Simulation summary

Within HSE06, Ti₂Te₃ (space group R3̄, #148) (ε_biax = +3% in the (101̄0) plane) is found to have an average volume per atom of 25.7 Å³ per atom.
As measured, Sr2Si (Pnma) has a volume of 33.35 Å³/atom (diffraction). orthorhombic Sr₂Si (space group Pnma, #62) was studied in GGA-PBEsol, where its average volume per atom equals 32.1 Å³ per atom.
Within GGA-PBEsol, Fe₃Co₂ (space group P3̄m1, #164) (ε_biax = -3% in the (0001) plane) is found to have a net spin moment of 2.25 μ_B/atom.
PdSe2 (space group Pa-3) (at 2 GPa) was studied in GGA-PBEsol, where its density of electronic states g(E) within roughly 0.4 eV on either side of the Fermi level equals 0.561 states/eV per atom.
HfPtS3Te (space group P3m1) (+3% uniaxial strain along [0001]) was studied in TPSS, where its calculated E_gap equals 0.34 eV.
Mo₄GaTe₄Se₄ (space group F4̄3m, #216) was studied in MS1, where its net spin moment equals 0.07 μ_B/atom.
Within LDA (VWN), Sc₅IrIn₄ (space group P4/mmm, #123) (ε_biax = +0.5% in the (001) plane) is found to have a density of electronic states g(E) within roughly 0.2 eV on either side of the Fermi level of 0.833 states/eV per atom.
WTeO₆ (space group Cmmm, #65) was studied in GGA-PBEsol (remark: doubtful), where its directionally averaged hole effective mass (harmonic mean) equals 1.679 m_0.
Ti₃Co₂Au₃ (space group P6̄2m, #189) (shear strain of +3.38% between the [112̄0] and [0001] directions) was studied in HSE06, where its calculated E_gap equals 0.00 eV.
ZnCuMo2O8 (space group P-1) (at 16 GPa) was studied in HSE06, where its calculated E_gap equals 2.61 eV.
Within HSE06, Ta2Mn (space group I4/mmm) is found to have an elastic Debye temperature θ_D of 402.9 K.
Within r²SCAN, W₃Pt (space group Pm3̄n, #223) is found to have a ΔE_f of 0.04 eV per atom.